DFT results

We ran hybrid DFT (HSE06) on trigonal Sc2YAlN4 in P3m1 and found that its cell volume per atom is 13.8 Å3/atom.

When Zr4NiCu in Cmmm is calculated with DFT (PBEsol), the cell volume per atom is 18.3 Å3/atom.

When trigonal SrCaNI in P-3m1 is calculated with PET-MAD-S 1.6 (machine-learned potential), the cell volume per atom is 24.8 Å3/atom.

When trigonal In3GaSbAs3 in P3m1 is calculated with DFT (r2SCAN), the cell volume per atom is 28.7 Å3/atom.

We ran DFT (PBEsol) on rhombohedral PbSc2HfO6 in R3 and found that its cell volume per atom is 12.8 Å3/atom.

We ran hybrid DFT (HSE06) on cubic InN (-0.8% equibiaxial strain in (001)) and found that its cell volume per atom is 15.4 Å3/atom. Experimentally, unstrained InN (P63mc) has a volume of 15.39 Å³/atom (diffraction).

We ran PET-MAD-S 1.6 (machine-learned potential) on orthorhombic NbW2MoB4 in Amm2 and found that its cell volume per atom is 10.6 Å3/atom.

We ran rVV10 on GeVTe3 in R-3 and found that its cell volume per atom is 29.0 Å3/atom.

When orthorhombic CaZnGa2Si in Imm2 is calculated with DFT (r2SCAN), the cell volume per atom is 18.9 Å3/atom.

We ran optB88-vdW on Ruddlesden-Popper Ba2SnO4 in I4/mmm (-0.8% equibiaxial strain in (001)) and found that its cell volume per atom is 17.1 Å3/atom. In the lab, unstrained Ba2SnO4 (I4/mmm) shows a volume of 16.17 Å³/atom (diffraction).

We ran MACE-MPA-0+D3(BJ) (machine-learned potential) on Rb2TaNbO6 in Amm2 and found that its cell volume per atom is 13.7 Å3/atom.

We ran DFT (PBEsol) on tetragonal InPS4 in I-4 and found that its cell volume per atom is 23.8 Å3/atom. In experiments on it, the volume is 23.87 Å³/atom (diffraction).

We ran AM05 on AgCu4 in I4/m and found that its cell volume per atom is 12.4 Å3/atom.

We ran PET-OMAD-S (machine-learned potential) on tetragonal Mg2SeTe in I-42d and found that its cell volume per atom is 29.5 Å3/atom.

We ran MACE-MPA-0 (machine-learned potential) on trigonal CaAu2Se2 in P-3m1 and found that its cell volume per atom is 24.6 Å3/atom.

When monoclinic AgAuNi10 in C2/m is calculated with EAM (force field), the cell volume per atom is 12.0 Å3/atom.

We ran MS-B86bl on tetragonal NaGa4 in I4/mmm and found that its cell volume per atom is 20.1 Å3/atom. In the lab, it shows a volume of 19.96 Å³/atom (diffraction).

We ran DFT (r2SCAN) on R-Nb2O5 (+1% uniaxial strain parallel to [010]) and found that its cell volume per atom is 14.1 Å3/atom. In the lab, unstrained Nb2O5 (C2/m) shows a volume of 14.64 Å³/atom (diffraction).

When rhombohedral Sc4Te3 in R-3m is calculated with rVV10, the cell volume per atom is 26.5 Å3/atom.

We ran MS2 on tetragonal ZrTaAg in P4/nmm and found that its cell volume per atom is 18.8 Å3/atom.

We ran hybrid DFT (HSE06) on rhombohedral Mg2IrCu3 in R-3m and found that its cell volume per atom is 14.8 Å3/atom.

We ran HSEsol on Sc2ZrTiCu8 in I4/mmm and found that its cell volume per atom is 14.4 Å3/atom.

When Ga3BN2P2 in P-4m2 is calculated with DFT-LDA, the cell volume per atom is 13.0 Å3/atom.

When trigonal TiMo2SiC4 in P3m1 is calculated with DFT (PBEsol), the cell volume per atom is 12.1 Å3/atom.

We ran DFT (PBEsol) on orthorhombic MgZn2SeTe2 in Imm2 and found that its cell volume per atom is 27.5 Å3/atom.

We ran rev-vdW-DF2 on tetragonal Rh3Cu in P4/mmm and found that its cell volume per atom is 13.3 Å3/atom.

We ran hybrid DFT (HSE06) on monoclinic CaNb2O6 in C2/m and found that its cell volume per atom is 13.8 Å3/atom. When CaNb2O6 (Pbcn) is measured, the volume is 12.41 Å³/atom (diffraction).

When tetragonal Zn2GeSiSb4 in I-4 is calculated with r2SCAN+D3(BJ), the cell volume per atom is 27.5 Å3/atom.

When monoclinic Sr3Ca3Pt3Ag2Au in C2 is calculated with DFT (r2SCAN), the cell volume per atom is 26.3 Å3/atom.

When Ta5W2 in R-3m is calculated with r2SCAN+D3(BJ)-ATM, the cell volume per atom is 17.2 Å3/atom.

We ran SevenNet-0 (machine-learned potential) on tetragonal MgMnSi in P4/nmm (remark: doubtful: it relaxed to a cell whose proportions differ from the given one's by over 8%) and found that its cell volume per atom is 15.4 Å3/atom.

When orthorhombic PbCd4Se5 in Imm2 is calculated with DFT (r2SCAN), the cell volume per atom is 30.8 Å3/atom.